1. cubic LuOsYZn in F-43m: PET-MAD-S 1.6 (machine-learned potential) polycrystalline shear modulus in the Voigt-Reuss-Hill approximation 35.63 GPa, E_Hill 95.22 GPa, elastic constant C11 131.4 GPa, elastic constant C12 79.54 GPa, elastic constant C44 44.11 GPa, Poisson's ratio from the Hill-averaged bulk and shear moduli 0.336
2. tetragonal GeO8SiSn2 in I-4: PBEsol polycrystalline shear modulus in the Voigt-Reuss-Hill approximation 57.57 GPa, E_Hill 157.5 GPa, elastic constant C11 363.7 GPa, elastic constant C12 201.7 GPa, elastic constant C13 132.6 GPa
3. ScAuO2 in R-3m, at 10 GPa: SevenNet-l3i5 (machine-learned potential) polycrystalline shear modulus in the Voigt-Reuss-Hill approximation 30.36 GPa, E_Hill 85.91 GPa, elastic constant C11 203.5 GPa, elastic constant C12 105.5 GPa, elastic constant C13 153.5 GPa, elastic constant C33 407.5 GPa
4. rutile O2Sn, starting from orthorhombic Pnnm: rigid-ion Morse (force field) polycrystalline shear modulus in the Voigt-Reuss-Hill approximation 116.7 GPa, E_Hill 296.2 GPa, elastic constant C11 302.2 GPa, elastic constant C12 188.1 GPa, elastic constant C13 131.4 GPa, elastic constant C33 421.6 GPa [expt.: shear modulus 101.8 GPa (cassiterite (rutile structure), 298 K, isotropic average), Young's modulus 263 GPa (298 K), C11 261.7 GPa (single crystal), C12 177 GPa (single crystal, ultrasonic pulse superposition), C13 156 GPa (single crystal, ultrasonic pulse superposition), C33 449.6 GPa (cassiterite (rutile structure), 298 K)]
5. trigonal Be2Hg2S3Se in P3m1: SevenNet-l3i5 (machine-learned potential) polycrystalline shear modulus in the Voigt-Reuss-Hill approximation 21.19 GPa, E_Hill 56.83 GPa, elastic constant C11 76.75 GPa, elastic constant C12 42.25 GPa, elastic constant C13 43.42 GPa, elastic constant C33 145.0 GPa
6. hexagonal Ag2Ba2BiP in P-6m2: PBE+D3 polycrystalline shear modulus in the Voigt-Reuss-Hill approximation 21.56 GPa, E_Hill 54.64 GPa, elastic constant C11 82.44 GPa, elastic constant C12 41.51 GPa, elastic constant C13 18.31 GPa, elastic constant C33 50.62 GPa
7. cubic InN4Ti3 in Pm-3m: PBE+rVV10L (remark: doubtful) polycrystalline shear modulus in the Voigt-Reuss-Hill approximation 133.5 GPa
8. tetragonal Co2FeNi4Pt in P4mm: EAM (force field) polycrystalline shear modulus in the Voigt-Reuss-Hill approximation 64.23 GPa, E_Hill 172.4 GPa, elastic constant C11 231.0 GPa, elastic constant C12 155.2 GPa, elastic constant C13 164.4 GPa, elastic constant C33 209.4 GPa
9. orthorhombic Al2In2PSb3 in Pmm2: PBEsol polycrystalline shear modulus in the Voigt-Reuss-Hill approximation 26.55 GPa, E_Hill 68.29 GPa, Poisson's ratio from the Hill-averaged bulk and shear moduli 0.286, empirically estimated Vickers hardness 4.009 GPa, polycrystalline P-wave velocity 4.289 km/s
10. rocksalt NSc, in the HfN lattice: MACE-MPA-0 (machine-learned potential) polycrystalline shear modulus in the Voigt-Reuss-Hill approximation 159.1 GPa, E_Hill 369.2 GPa, elastic constant C11 365.2 GPa, elastic constant C12 89.42 GPa, elastic constant C44 174.9 GPa, Poisson's ratio from the Hill-averaged bulk and shear moduli 0.161
11. MgZn6O7 in Imm2: rigid-ion Morse (force field) polycrystalline shear modulus in the Voigt-Reuss-Hill approximation 36.78 GPa, E_Hill 101.8 GPa, Poisson's ratio from the Hill-averaged bulk and shear moduli 0.384, polycrystalline P-wave velocity 6.051 km/s, speed of sound (shear waves, polycrystal) 2.622 km/s, Debye temperature derived from elastic moduli 388.2 K
12. ε-InSe in P-6m2: PET-OMAD-S+D3(BJ) (machine-learned potential) polycrystalline shear modulus in the Voigt-Reuss-Hill approximation 17.99 GPa, E_Hill 46.33 GPa, elastic constant C11 69.34 GPa, elastic constant C12 29.33 GPa, elastic constant C13 19.90 GPa, elastic constant C33 54.62 GPa
13. In4TeSe2S in P3m1: MACE-MPA-0+D3(BJ) (machine-learned potential) polycrystalline shear modulus in the Voigt-Reuss-Hill approximation 11.12 GPa, E_Hill 29.20 GPa, elastic constant C11 58.18 GPa, elastic constant C12 21.76 GPa, elastic constant C13 10.66 GPa, elastic constant C33 39.31 GPa
14. Ag in Fm-3m: PET-OMAD-S (machine-learned potential) polycrystalline shear modulus in the Voigt-Reuss-Hill approximation 40.62 GPa, E_Hill 108.8 GPa, elastic constant C11 148.2 GPa, elastic constant C12 94.58 GPa, elastic constant C44 53.70 GPa, Poisson's ratio from the Hill-averaged bulk and shear moduli 0.339 [expt.: shear modulus 29 GPa (fcc), Young's modulus 83 GPa (bulk reference value), C11 123 GPa, C12 93.4 GPa (fcc, 298 K), C44 46.12 GPa (fcc, single crystal, 300 K), Poisson's ratio 0.354 (treated as isotropic solid)]
15. trigonal AlCuIr in P3m1: MACE-MPA-0 (machine-learned potential) polycrystalline shear modulus in the Voigt-Reuss-Hill approximation 67.22 GPa, E_Hill 178.2 GPa, elastic constant C11 255.4 GPa, elastic constant C12 114.7 GPa, elastic constant C13 120.4 GPa, elastic constant C33 313.9 GPa
16. orthorhombic GeSi in Pmna: Tersoff (force field) polycrystalline shear modulus in the Voigt-Reuss-Hill approximation 55.41 GPa, E_Hill 136.9 GPa